Calculated properties

Crystal	Space group	System	experimental value	Functional	Remark	Result
rhombohedral KLiTa2O6 (potassium lithium tantalum oxide)	#155	-	-	DFT-PBE	-	computed band gap Eg 2.58 eV
rock-salt GeC	Fm-3m	-	-	SevenNet-0 (machine-learned potential)	-	mean atomic volume 10.4 Å3/atom
hexagonal VC2 (vanadium carbide)	#191	lattice parameters set to VB2 values	-	DFT (LDA)	-	magnetization M 0.00 Bohr magnetons per atom
trigonal CdHg3S2Se2	#156	pressure: 8 GPa	-	DFT-HSE06	-	computed direct gap Eg,dir 0.453 eV
chalcopyrite lithium indium telluride	-	(001) biaxial strain, ε∥ = +4.5%, ε⊥ = 0	-	DFT-PBE	-	strain-induced change in total energy 18.12 meV/atom; mean in-plane normal stress in the tension-positive convention 1.832 GPa
orthorhombic ordered Zr0.5Ti0.5N	#65	ε_biax = +0.5% in the (010) plane	-	DFT-r2SCAN	-	mean atomic volume 10.9 Å3/atom
orthorhombic AgCuO (silver copper oxide)	#63	ε_biax = -1.5% in the (100) plane	-	PET-OMat-S (machine-learned potential)	-	strain-induced change in total energy 1.260 meV/atom; mean in-plane normal stress in the tension-positive convention -1.002 GPa
wurtzite GaAs	P63mc	-	GaAs (F-43m): volume = 22.59 Å³/atom (diffraction)	DFT-PBEsol	-	mean atomic volume 22.6 Å3/atom
AuCu5Sn6	P-3m1	-	-	PET-OMat-S (machine-learned potential)	-	mean atomic volume 20.1 Å3/atom
cubic potassium hexabromostannate	#225	-	K2SnBr6 (P21/c): formation enthalpy = -1214 kJ/mol (at 298 K, by solution calorimetry)	DFT-PBE	-	formation enthalpy -1.27 eV/atom
orthorhombic FeCoPdNi intermetallic	#47	+3% [010] uniaxial strain	-	DFT-PBE	-	mean atomic volume 12.4 Å3/atom
demicheleite-(Br) (bismuth sulfobromide)	-	ε_biax = +2% in the (010) plane	unstrained BiSBr (Pnma): volume = 26.00 Å³/atom (diffraction)	PET-MAD-S 1.6+D3(BJ) (machine-learned potential)	-	mean atomic volume 28.4 Å3/atom
rock-salt indium arsenide	#225	-	InAs (F-43m): longitudinal speed of sound = 4.28 km/s, transverse speed of sound = 2.35 km/s; InAs (sphalerite, F-43m): Debye temperature = 249 K	revPBE	-	polycrystalline longitudinal sound velocity 3.769 km s⁻¹; polycrystalline shear wave velocity 1.959 km s⁻¹; Debye temperature from elastic constants 224.0 K
MgTiO3	C2/m	-	MgTiO3 (R-3): Debye temperature = 687 K (from elastic constants, from the density and sound velocities measured by Liebermann); MgTiO3 (ilmenite structure, R-3): longitudinal speed of sound = 8.38 km/s (polycrystal), transverse speed of sound = 4.49 km/s (polycrystal)	rigid-ion Morse (force field)	doubtful: it relaxed to a cell whose proportions differ from the given one's by over 8%	modulus of rigidity (Hill average) 54.80 GPa; Young's modulus E in the Hill approximation 138.7 GPa; polycrystalline Poisson's ratio ν (Hill average) 0.266; polycrystalline longitudinal sound velocity 7.048 km s⁻¹; polycrystalline shear wave velocity 3.983 km s⁻¹; Debye temperature from elastic constants 583.4 K
α-quartz germanium dioxide	#154	-	volume = 13.53 Å³/atom (diffraction)	SevenNet-l3i5 (machine-learned potential)	-	mean atomic volume 14.4 Å3/atom
tetragonal ordered Ta0.5Nb0.5Co3	#123	-	-	MACE-MPA-0 (machine-learned potential)	-	compression modulus 239 GPa
tetragonal GeSi2	#119	-1% [001] uniaxial strain	-	DFT-PBEsol	-	mean atomic volume 20.9 Å3/atom
orthorhombic Cs4Ge3S3	#42	pressure: 0.5 GPa	-	DFT-PBEsol	-	mean atomic volume 34.3 Å3/atom
orthorhombic CaSrTi2O6 (calcium strontium titanium oxide)	#25	+0.75% [100] uniaxial strain	-	DFT-r2SCAN	-	strain-induced change in total energy 0.525 meV/atom; tension-positive uniaxial stress 1.906 GPa
monoclinic PbSi7 (lead silicide)	#6	-	-	GFN1-xTB (tight binding)	-	mean atomic volume 24.1 Å3/atom
awaruite (Ni3Fe)	-	-	volume = 11.14 Å³/atom (diffraction)	DFT-PBE	-	mean atomic volume 11.1 Å3/atom
Sn3C2Ge	P3m1	-	-	DFT-r2SCAN	-	DOS within ~0.4 eV of EF 0.187 states/eV per atom
antiperovskite Cr3GaN	#221	+3% [111] uniaxial strain	unstrained Cr3GaN (Pm-3m): a = 3.88 Å (powder)	DFT-PBE	-	unit-cell parameter a 3.836 angstrom; D_calc 7.058 g/cm3; avg. NN distance rNN 2.070 angstrom; shortest Cr–neighbor distance in the first coordination shell 1.918 angstrom; maximum first-shell bond length around chromium 1.918 angstrom; average transverse strain -0.970 %
hexagonal ordered GaTe0.5Se0.5	#187	pressure: 2 GPa	-	PBE+D3(BJ)	-	unit-cell parameter a 3.881 angstrom; lattice parameter c 15.80 angstrom; D_calc 5.575 g/cm3; avg. NN distance rNN 2.493 angstrom; shortest Ga–neighbor distance in the first coordination shell 2.414 angstrom; maximum first-shell bond length around gallium 2.619 angstrom
InLiO	P4/mmm	-1.5% biaxial strain in the (001) plane	-	LDA+SOC	-	DOS within ~0.2 eV of EF 0.155 states/eV per atom; mean magnitude of the group velocity on the Fermi surface 7.547 10⁵ m/s
tetragonal ordered AlP0.5Sb0.5	#115	+2.4% [100] uniaxial strain	-	rev-vdW-DF2	-	frequency of the lowest Γ-point optical mode (negative values denote imaginary frequencies) 98.38 cm-1
rhombohedral Mg2Mn3AlS8 (magnesium manganese aluminum sulfide)	#166	-	-	revPBE	doubtful: the run may have ended in a false, metastable or unconverged electronic or spin state	DOS within ~0.4 eV of EF 0.539 states/eV per atom; DOS spin polarization near EF -70.95 %; maximum site-projected spin moment 2.032 μ_B
monoclinic PtPdNi2Si4 (platinum palladium nickel silicide)	#6	-	-	DFT-PBE	-	mean atomic volume 13.8 Å3/atom
FeSi-type osmium monosilicide	#198	-	band gap = 0.34 eV (cubic FeSi type, 300 K)	HSE06@PBE	-	computed band gap Eg 1.03 eV
Co3V4Sn4	P3m1	-	-	DFT-PBEsol	doubtful	mean atomic volume 15.2 Å3/atom
cubic NbNiSi (niobium nickel silicide)	#216	ε_biax = -1.5% in the (111) plane	-	DFT (LDA)	-	mean atomic volume 14.2 Å3/atom
trigonal Pt2Pd3Ge2Sn3	#156	pressure: 2 GPa	-	DFT-r2SCAN	-	volume change -2.004 %